Calculations on cubic Laves phase Co2Nb with HSE06+D3 yield a volume of 13 Å³/atom. Experiment gives it a volume of 12.95 Å³/atom (diffraction).
Calculations on monoclinic Nb2K3AsSe11 in Cc with DFT (PBE) yield a volume of 30 Å³/atom. Measurements on it find a volume of 27.76 Å³/atom (diffraction).
With HSE06+D3, we obtain for monoclinic Sn2K2S5 in C2/c a volume of 25 Å³/atom.
Calculations on cubic Laves phase Co2Ta with MACE-MPA-0 (a learned potential that was trained on PBE), at its own relaxed structure and not DFT's yield a volume of 13 Å³/atom. When it is measured, the volume is 12.59 Å³/atom (diffraction).
With MS2, we obtain for CrB-type YSi in Cmcm a volume of 21 Å³/atom.
Calculations on orthorhombic Nb2MnO6 in Pbcn with hybrid DFT (HSE06) yield a volume of 12 Å³/atom. In experiments on Nb2MnO6 (Pbcn), the volume is 11.73 Å³/atom (diffraction).
With r2SCAN0, we obtain for PbFCl-type SrClF a volume of 20 Å³/atom. In experiments on SrClF (P4/nmm), the volume is 19.74 Å³/atom (diffraction).
Calculations on orthorhombic FeLiPO4 in Pnma with B3LYP yield a volume of 11 Å³/atom. Experiment gives it a volume of 10.39 Å³/atom (293 K, diffraction).
With r2SCAN+rVV10, we obtain for AgGaTe2 in I-42d a volume of 30 Å³/atom. In the lab, AgGaTe2 (I-42d) shows a volume of 29.51 Å³/atom (diffraction).
With DFT (PBE), we obtain for SnGeS3 in P21/c a volume of 28 Å³/atom. Measurements on it find a volume of 24.47 Å³/atom (diffraction).
Calculations on cubic Sn7Ru3 in Im-3m with RPBE yield a volume of 22 Å³/atom. As measured, it has a volume of 20.46 Å³/atom (293 K, diffraction).
With B3LYP, we obtain for rhombohedral B6P in R-3m a volume of 9 Å³/atom.
Calculations on β-SrCN2 with LAK yield a volume of 17 Å³/atom. Measurements on it find a volume of 17.12 Å³/atom (293 K, diffraction).
With DFT (LDA), we obtain for monoclinic Li3BO3 in P21/c a volume of 8 Å³/atom. In the lab, it shows a volume of 8.74 Å³/atom (diffraction).
With DFT (PBE), we obtain for D022 Al3Ti a volume of 16 Å³/atom.
Calculations on tetragonal MnGeP2 in I-42d with DFT (PBEsol) yield a volume of 19 Å³/atom.
With PET-OMat (a learned potential that was trained on PBE), at its own relaxed structure and not DFT's, we obtain for tetragonal Fe2B in I4/mcm a volume of 9 Å³/atom. As measured, Fe2B (I4/mcm) has a volume of 9.24 Å³/atom (diffraction).
Calculations on orthorhombic Rh2Si in Pnma with DFT (PBEsol) yield a volume of 13 Å³/atom.
With HSE06+D3, we obtain for tetragonal Ga3Nb5 in I4/mcm a volume of 16 Å³/atom. Measurements on Ga3Nb5 (I4/mcm) find a volume of 16.78 Å³/atom (diffraction).
With optB86b-vdW, we obtain for B2 CuSc in Pm-3m a volume of 17 Å³/atom. As measured, CuSc (Pm-3m) has a volume of 17.26 Å³/atom (diffraction).
Calculations on wolframite InTaO4 in P2/c with r2SCAN+D3 yield a volume of 12 Å³/atom. In experiments on it, the volume is 11.98 Å³/atom (diffraction).
With HSEsol, we obtain for tetragonal LaC2 a volume of 17 Å³/atom. When it is measured, the volume is 16.95 Å³/atom (diffraction).
With r2SCAN-L, we obtain for monoclinic B2S3 in P21/c a volume of 21 Å³/atom. In experiments on it, the volume is 20.04 Å³/atom (diffraction).
With DFT (PBEsol), we obtain for Cu12Sb4S13 in I-43m a volume of 18 Å³/atom. Measurements on Cu12Sb4S13 (I-43m) find a volume of 19.00 Å³/atom (295 K, diffraction).
Calculations on perovskite KZnF3 in Pm-3m (on the r2SCAN structure) with AFQMC (remark: in a supercell of 5 atoms, carried to the infinite crystal by the RPA) yield a volume of 13 Å³/atom. In experiments on it, the volume is 13.29 Å³/atom (diffraction).
Calculations on tetragonal KN3 in I4/mcm with r2SCAN0 yield a volume of 16 Å³/atom. In the lab, it shows a volume of 16.62 Å³/atom (diffraction).
With HSE06+D3, we obtain for layered CoLiO2 a volume of 8 Å³/atom. In experiments on it, the volume is 8.06 Å³/atom (diffraction).
Calculations on orthorhombic AgCs2F4 in Cmce with hybrid DFT (HSE06) yield a volume of 22 Å³/atom. As measured, AgCs2F4 (I4/mmm) has a volume of 21.27 Å³/atom (diffraction).
Calculations on phenakite (Be2SiO4) with hybrid DFT (HSE06) yield a volume of 9 Å³/atom. In experiments on it, the volume is 8.85 Å³/atom (diffraction).
With vdW-DF-cx, we obtain for gamma-AlTi in P4/mmm a volume of 16 Å³/atom.
With DFT (r2SCAN), we obtain for cubic Laves phase Ir2Y a volume of 18 Å³/atom. Experiment gives it a volume of 17.58 Å³/atom (diffraction).
Calculations on Mn3Al2Si3O12 in Ia-3d with hybrid DFT (HSE06) yield a volume of 10 Å³/atom. Measurements on it find a volume of 9.79 Å³/atom (261 K, diffraction).